Simulation summary

| Crystal | Symmetry | System | Functional | Remark | Result | experiment |
|---|---|---|---|---|---|---|
| ordered CuIn0.5Al0.5O2 | P-3m1 | - | HSEsol | - | computed electronic band gap 2.0 eV | - |
| ordered Sc0.8Al0.2N | I4/mmm | - | LDA | - | computed electronic band gap 0.0 eV | - |
| rhombohedral Al4C3 | - | neutral V_C (6-fold site), 49-atom supercell, C-rich conditions | SevenNet-0+D3(BJ) (machine-learned potential) | - | E_form 2.2 eV | - |
| rutile-type IrO2 (1 0 0) | - | 6.8 Å thick | PBE | - | γ_surf 1.9 J/m² | - |
| hafnon (HfO4Si) | - | (1 1 0) surface, 11.7 Å thick | HSE06@PBE | - | computed electronic band gap 6.3 eV | bulk HfO4Si (amorphous): band gap = 6.0 eV |
| Ag2CdLi (1 1 0) | Fm-3m | 4.6 Å thick | PBE+D3(BJ) | - | work function φ 3.7 eV | - |
| ordered TiNiSn0.25Ge0.25Si0.5 | Pm | - | PBE | - | E_form -0.6 eV/atom | - |
| C5Hf6 (1 1 0) | C2/m | 9.3 Å thick | PBEsol | - | avg. NN distance rNN 2.169 Å; extent of the slab's atomic coordinates along the surface normal 8.280 Å; shortest interatomic distance d_min 2.090 Å | - |
| BiFe2O6Ti | R3 | Pb_Fe (6-fold site), 1/8 substitution | PBEsol | not the ground state; doubtful | substitutional energy -0.1 eV | - |
| TiO2-II | Pbcn | Nb substituting for Ti, 12.5% Nb | HSE03 | - | computed largest gap near EF 3.572 eV; computed HOMO-LUMO gap 0.000 eV; total magnetization of the cell 0.997 μB; highest spin moment of any atom 0.255 μB | TiO2 (Pbcn): band gap = 3.18 eV (powder, nanostructure, valence-loss EELS and UV-VIS diffuse reflectance) |
| Bi4GeTe7 | P-3m1 | - | r²SCAN+rVV10 | - | a 4.362 Å; c-axis lattice parameter 24.25 Å | a = 4.36, c = 23.92 Å (powder XRD) |
| NTa2 (10-10) | P-3m1 | 13.4 Å thick | r2SCAN | - | work function φ 4.1 eV | - |
| AlNi (10-10) | R-3m | 7.1 Å thick | r²SCAN+rVV10 | - | density of states within about 0.2 eV of the Fermi energy 0.516 states/eV per atom | - |
| ordered Hf0.2Zr0.4Ti0.4N | Immm | - | PBEsol | - | E_form -1.9 eV/atom | - |
| AlCu | P63/mmc | Au substituting for Cu, 1 in 18 | PBEsol | doubtful | density of states within about 0.4 eV of the Fermi energy 0.236 states/eV per atom | - |
| L12 PtAu3 | Pm-3m | - | PET-OMAD-S (machine-learned potential) | - | ΘD (elastic) 157.2 K | - |